Calculated properties

monoclinic MoTe$_2$ [P2$_1$/m], nanosheet, 2L by WC -> work function 4.54 eV; vs experiment: MoTe2 (1T' (monoclinic), P21/m): work function 4.5 eV (film, UPS)
PtAgCu2 [Pmm2], (110) surface, 8.8 Å film by PBEsol -> work function 5.02 eV
Al$_2$CuIr, (110) slab, approximately 8 Å thick, with Ti on the outermost Al sites by PBE -> work function 4.17 eV
(010) monoclinic PdPtSi$_2$ surface [P2$_1$/m], thickness t = 7.2 Å by PBE -> work function 4.78 eV
MoPt [Pmma], (001) surface, 19.7 Å film by PBE+rVV10L -> work function 5.23 eV
Os$_2$BeSi, (110) slab, around 8 Å in thickness, indices relative to the ordered structure's axes, outermost Be exchanged for V by PBE -> work function 4.81 eV
(010) orthorhombic Ni$_2$Si surface [Pnma], thickness t = 5.6 Å by PBEsol -> work function 5.03 eV; vs experiment: Ni2Si (Pnma): work function 4.79 eV (polycrystal)
Hf2P2S [P-3m1], (11-20) surface, 5.6 Å film by PBEsol -> work function 4.11 eV